Calculated properties

rev-vdW-DF2 gives hexagonal TaC (tantalum carbide) [P63/mmc] a computed E_gap of 0.00 eV.

MACE-MPA-0 (machine-learned potential) predicts that trigonal Pt2HgTe3 [P-3m1] ((0001) plane strained biaxially by -1%) has a strain energy Es of 1.568 meV atom⁻¹ and a mean in-plane stress σ∥ (positive = tensile) of -0.950 GPa.

PBE+SOC predicts that a two-dimensional crystal of HfZr2Se6 has a computed E_gap of 0.23 eV.

rVV10 predicts that Ge2Sb2S5 [Cm] (remark: doubtful: it includes the strain energy of another functional's geometry) has a ΔHf of -0.34 eV per atom.

AM05 gives L10 FeNi ((001) plane strained biaxially by +1%) a total magnetic moment per atom of 1.59 Bohr magnetons per atom. Experiment gives unstrained Fe0.5Ni0.5 (alloy, Fm-3m) a saturation moment per atom of 1.69 μB (experimental value quoted from Swartzendruber et al.).

SevenNet-l3i5 (machine-learned potential) predicts that trigonal CuGaOS [P3m1] has a V/N of 15.3 Å³/atom.

SevenNet-l3i5 (machine-learned potential) predicts that Li2VNbO6 [P4/m] has a G_Hill of 85.88 GPa, a polycrystalline Young's modulus (Hill) of 214.3 GPa, a single-crystal elastic constant C11 of 216.6 GPa, a single-crystal elastic constant C12 of 102.2 GPa, a single-crystal elastic constant C13 of 61.75 GPa and a single-crystal elastic constant C33 of 419.3 GPa.

HSE06@PBE gives rhombohedral H2TaNbO6 [R3] a computed minimum direct band gap of 4.770 eV.

PET-OMAD-S (machine-learned potential) gives trigonal Cd4Zn2S3Se3 [P3m1] ((0001) plane strained biaxially by +1.5%) a strain energy Es of 3.191 meV atom⁻¹ and a mean in-plane stress σ∥ (positive = tensile) of 1.364 GPa.

PET-OMat-S (machine-learned potential) gives cubic Co2RuSi [Fm-3m] (remark: doubtful: the cell is unstable against strain in DFT) a single-crystal elastic constant C11 of 122.3 GPa, a single-crystal elastic constant C12 of 233.4 GPa and a single-crystal elastic constant C44 of 55.88 GPa.

LDA predicts that tetragonal Fe4Pt5Ni7 [P-4m2] (+4.5% [100]/[001] shear strain) has a total magnetic moment per atom of 1.14 Bohr magnetons per atom.

PBE predicts that tetragonal lead titanate (+1.6% biaxial (001) strain at constant perpendicular cell length) (remark: doubtful: it relaxed to a cell whose proportions differ from the given one's by over 8%) has a softest optical mode frequency at q = 0 (negative if unstable) of 93.29 1/cm.

PET-OMat-S (machine-learned potential) gives rhombohedral ZnZrBr6 [R-3] a K0 of 20 GPa.

PBEsol gives GaAl3O6 [R3] a V/N of 8.9 Å³/atom.

rVV10 predicts that trigonal Ge2Ga2Te5 [P-3m1] has a softest optical mode frequency at q = 0 (negative if unstable) of -60.64 1/cm.

LDA gives orthorhombic TaNbO5 [Pmm2] a V/N of 13.5 Å³/atom.

PBEsol predicts that In2AlGaN4 [Cm] (+1% biaxial strain in the (100) plane) has an average electron effective mass of 0.11 m₀.

LDA gives SnSi3O8 [C2] (remark: doubtful) a hole eff. mass (directional harmonic avg.) of 4.107 m₀.

LDA gives cubic YF3 (yttrium fluoride) [Fm-3m] (fixed BiF3 cell) a hole eff. mass (directional harmonic avg.) of 2.507 m₀.

vdW-DF-C09 gives Ge3C [P3m1] a polycrystalline shear wave velocity of 2.973 km s⁻¹ and an elastic Debye temperature θD of 378.4 K.

PBE predicts that a two-dimensional crystal of Sb3InSe2Te4 (+0.75% in-plane uniaxial strain perpendicular to the shortest lattice vector) has a strain energy Es of 0.244 meV atom⁻¹ and an in-plane uniaxial stress (+ tensile, − compressive) of 0.347 N/m.

PBE gives monoclinic Nb3Mo5N8 [Cm] a V/N of 10.4 Å³/atom.

PBEsol gives tetragonal Cu2HgTiS4 [I-42m] (remark: doubtful) a hole eff. mass (directional harmonic avg.) of 0.815 m₀.

PBE predicts that orthorhombic Pt2GeSi [Pmma] ((001) plane strained biaxially by +1.5%) has a longest Ge bond length in the first coordination shell of 2.645 Å and a strain perpendicular to the (001) plane of -1.010 %.